Calculated properties

[PET-MAD-S 1.6 (machine-learned potential)] ordered InAs0.75Sb0.25 in Pmm2: enthalpy of formation = -0.33 eV per atom
[r2SCAN+rVV10] WSiC2(11-20) in P3m1, film 7.7 angstroms in thickness: ionization potential (IP) = 4.87 eV
[PBEsol] filled skutterudite LaFe4Sb12, Ru(Fe) center, with 25% ruthenium: total spin moment ms of the cell = 0.581 μ_B, maximum site-projected spin moment = 0.214 μ_B
[SevenNet-0 (machine-learned potential)] rock-salt ScBi in Fm-3m: volume per atom = 27.6 Å3/atom
[mBJ] MgCdZnO3 in P3m1, Cd(Zn)^× center, 24 atoms/cell: calculated maximum bandgap in the neighbourhood of the Fermi energy = 2.706 eV, calculated occupied-unoccupied gap = 2.706 eV
[PET-OMAD-S (machine-learned potential)] ordered Ga0.5Sc0.5AlBN3 in Cm: enthalpy of formation = -1.01 eV per atom
[vdW-DF-C09] rocksalt strontium selenide, Cl(Se) center, 1 in every 16 substituted: calculated maximum bandgap in the neighbourhood of the Fermi energy = 2.533 eV, calculated occupied-unoccupied gap = 0.000 eV [measured: undoped SrSe (NaCl type, Fm-3m): band gap = 3.81 eV (single crystal, 2 K, indirect, X conduction band to Gamma valence band)]
[PBEsol] Si2CGe in R3m: electronic density of states near the Fermi level (within about 0.2 eV) = 0.241 states/eV per atom, Fermi-surface average of vF = 8.319 10⁵ m/s
[LDA+SOC] 2H epsilon-gallium selenide, 2D sheet, 4L: ionization potential (IP) = 5.38 eV [measured: GaSe (P-6m2): ionisation energy = 5.4 eV (ultraviolet photoemission in ultrahigh vacuum)]
[PBEsol] Ga3PSb2 in P3m1, Ga(i)^× center, 24-atom cell, chemical potentials of the pure elements: formation enthalpy = 1.59 eV
[PBE] L10 CoPt in P4/mmm, (110) surface, 5.7 Å film: electronic density of states near the Fermi level (within about 0.2 eV) = 1.519 states/eV per atom, spin polarization near EF = -71.97 %, maximum site-projected spin moment = 2.120 μ_B
[SevenNet-0+D3(BJ) (machine-learned potential)] YScIn2Al2N6 in Pm: excess enthalpy over a mechanical mixture of P3m1 ScInAlN3 and P3m1 YInAlN3 = 8.995 meV atom⁻¹
[r2SCAN+rVV10] zincblende boron phosphide: volume per atom = 11.6 Å3/atom [measured: volume = 11.68 Å³/atom (diffraction)]
[PBE+D3] berndtite (tin disulfide) in P-3m1, 2D sheet, 1 ML: E_vac − E_CBM = 5.57 eV [measured: SnS2 (P-3m1): electron affinity = 4.2 eV]
[r2SCAN] ordered Cs0.5K0.5F in P4/mmm: volume per atom = 23.7 Å3/atom
[PBE] YNi2 in Fd-3m: electronic density of states near the Fermi level (within about 0.4 eV) = 0.715 states/eV per atom
[PBE+D3(BJ)] ordered PtS0.5SeTe0.5 in P3m1, 2D sheet, 1 ML (remark: doubtful): ionization potential (IP) = 4.65 eV
[PBE] TiSi in Fm-3m, (110) surface, 7.2 Å film: E_vac − EF = 4.46 eV
[PBEsol] GeSn3O8 in Immm, N substituting for O (site 3 of 3), 1 in 16 (remark: doubtful: it includes the strain energy of another functional's geometry): ΔE_sub = 4.44 eV
[PBEsol] HfZr2TiO8 in I-4, neutral Cu interstitial, 24-atom cell (remark: doubtful): total spin moment ms of the cell = 0.004 μ_B, maximum site-projected spin moment = 0.002 μ_B
[MACE-MPA-0+D3(BJ) (machine-learned potential)] Mo2SSe3 in P3m1, neutral S interstitial, 24-atom cell, from the pure elements: formation enthalpy = 1.55 eV
[r2SCAN] rorisite (CaFCl): shear modulus (VRH average) = 28.77 GPa, Young's modulus E in the Hill approximation = 73.67 GPa, elastic tensor component C11 = 110.8 GPa, elastic tensor component C12 = 35.01 GPa, elastic tensor component C13 = 44.09 GPa, elastic tensor component C33 = 57.86 GPa
[r2SCAN] fluorite-type AuIn2: electronic density of states near the Fermi level (within about 0.2 eV) = 0.333 states/eV per atom, Fermi-surface average of vF = 11.98 10⁵ m/s
[PBEsol] YScN2 in P4/mmm, N(i)^× center, 32-atom cell, chemical potentials of the pure elements (remark: doubtful: the cell isn't fully relaxed): formation enthalpy = 1.72 eV